{"formula": "ZrNbV4", "sg": "F-43m", "case": "Sc substituting for Zr, 1 in 4", "xc": "DFT-HSE06", "N(E) within ~0.4 eV of E_F [states/eV per atom]": 1.286}
{"formula": "intermetallic Ti3Sn", "sg": "I4/mmm", "case": "(100) surface, t_film = 6.0 Å", "xc": "DFT-r2SCAN", "N(E) within ~0.2 eV of E_F [states/eV per atom]": 1.212}
{"formula": "LiNbO3-type MgTiO3", "measured": "MgTiO3 (R-3): formation enthalpy -1570 kJ/mol (298 K, Kubaschewski's thermochemical tables)", "xc": "DFT-HSE06", "E_f [eV/atom]": -3.08}
{"formula": "intermetallic CoCu3In6", "sg": "P3m1", "case": "(11-20) surface, t_film = 8.9 Å", "xc": "DFT-HSE06", "remark": "doubtful", "N(E) within ~0.2 eV of E_F [states/eV per atom]": 0.268}
{"formula": "titanium tantalum tungsten nitride TiTa2WN4", "sg": "P3m1", "case": "(11-20) surface, t_film = 4.3 Å", "xc": "r²SCAN+D3(BJ)+SOC", "N(E) within ~0.2 eV of E_F [states/eV per atom]": 0.751}
{"formula": "MgRhF6", "sg": "R-3", "case": "Bi substituting for Rh, 1 in 4", "xc": "DFT-r2SCAN", "lattice constant a [Å]": 5.039, "unit-cell parameter c [Å]": 13.86, "average distance from the dopant site to its 6 nearest neighbors [Å]": 2.121, "relative change in mean atomic volume [%]": 3.987}
{"formula": "Rb2MgCl2I2", "sg": "I4/mmm", "case": "(100) surface, 5.1 Å film", "xc": "HISS+SOC", "E_vac − E_CBM [eV]": 1.72}
{"formula": "HgMnF6", "sg": "R-3", "case": "neutral F vacancy, 32-atom cell", "xc": "DFT (LDA)", "computed largest energy gap near the Fermi level [eV]": 0.701, "computed highest occupied to lowest unoccupied eigenvalue gap [eV]": 0.701}
{"formula": "Sc4C2F", "sg": "R-3m", "case": "neutral fluorine self-interstitial, pure-element reservoirs, 28-atom supercell", "xc": "PET-MAD-S 1.6 (machine-learned potential)", "remark": "doubtful: the cells may differ in a second way, such as a distortion that only some of them made, so their differences needn't come from the stated change", "formation enthalpy [eV]": -5.91}
{"formula": "magnesium sulfide MgS", "sg": "F-43m", "case": "neutral sulfur self-interstitial, in the magnesium-rich limit, using a cell of 54 atoms", "xc": "DFT-r2SCAN", "formation enthalpy [eV]": 5.00}
{"formula": "In5As3S3", "sg": "Pm", "case": "neutral As vacancy (site 2 of 2), 33-atom cell, from the pure elements", "xc": "DFT (LDA)", "remark": "doubtful: it includes the strain energy of another functional's geometry", "formation enthalpy [eV]": 2.53}
{"formula": "TiMnO4", "sg": "P2/c", "case": "(001) surface, 4.9 Å film", "xc": "HISS", "remark": "not the ground state", "computed electronic band gap [eV]": 2.91}